Compound & Theory & Mean atomic volume [A^3/atom] & measured \\
\hline
hcp Na & LDA & 33 & volume = 37.81 Å³/atom (5 K, diffraction) \\